{"compound": "cadmium zinc selenide (CdZn3Se4)", "space_group": "P-4m2, No. 115", "experiment": "CdZn3Se4 (alloy, F-43m): band gap = 2.46 eV (film, 15 K, photoluminescence)", "method": "DFT-LDA", "computed band gap [eV]": 0.79}
{"compound": "indium fluoride (InF3)", "space_group": "R-3c, No. 167", "system": "+1.5% (0001) biaxial strain", "experiment": "unstrained InF3 (R-3c): band gap = 8.2 eV", "method": "PBE0@PBE", "computed band gap [eV]": 7.07}